Computed values

## HgI₃ [C2]
PET-OMat-S (machine-learned potential) results
remark: doubtful: it relaxed to a cell whose proportions differ from the given one's by over 8%
cell volume per atom: 53.2 Å^3/atom

## Co₂CrNi₂ [C2/m]
r2SCAN meta-GGA results
remark: doubtful
density of states N(E) averaged over approximately E_F ± 0.4 eV: 1.018 states/eV per atom
electron spin polarization in an energy window around E_F: -51.97 %
ω_max(Γ) of the simulation cell: 280.0 cm⁻¹
largest local magnetic moment (spin contribution): 2.456 μ_B
ΔH_mix relative to CrCo₄ (I4/m) and CrNi₄ (I4/m): -12.95 meV/atom

## fluorite-type CoSi2 [Fm-3m]
HSEsol results
theoretical VBM–CBM gap: 0.00 eV

## SSe₂Sn₄Te [Cmmm], on the lattice of Pb4Se2STe
DFT (PBEsol) results
remark: without LO-TO splitting
highest-frequency Γ mode without LO–TO splitting: 143 cm⁻¹

## B₂Co₂Ta [Fmmm]
HSE06 hybrid DFT results
theoretical VBM–CBM gap: 0.00 eV

## MnO₄Sr₂ [I4/mmm], +2.4% biaxial strain in the (100) plane, other dimensions held
DFT (PBEsol) results
remark: not the ground state
frequency of the lowest Γ-point optical mode (negative values denote imaginary frequencies): -112.9 cm⁻¹

## Cu2SiS3 [Imm2]
HSE06 hybrid DFT results
theoretical VBM–CBM gap: 1.22 eV
experimental value: Cu2SiS3 (phase not stated): band gap 2.56 eV

## BaCa₈P₆ [R3̄]
DFT (PBEsol) results
formation energy from the elements: -1.12 eV/atom

## Ba₃N₈O₆P₆ [P3̄]
HSE06 hybrid DFT results
cell volume per atom: 13.2 Å^3/atom
experimental value: volume 13.03 Å³/atom (297 K, diffraction)

## Ga₄HgP₄Se [R3m]
AM05 results
remark: doubtful: it includes the strain energy of another functional's geometry
formation energy from the elements: -0.36 eV/atom

## CoFeMoSi [F4̄3m]
PET-OMat-S (machine-learned potential) results
frequency of the lowest Γ-point optical mode (negative values denote imaginary frequencies): 178.8 cm⁻¹

## Ba₃S₇Sn₂ [I4/mmm]
PET-OMat-S (machine-learned potential) results
bulk modulus K: 47 GPa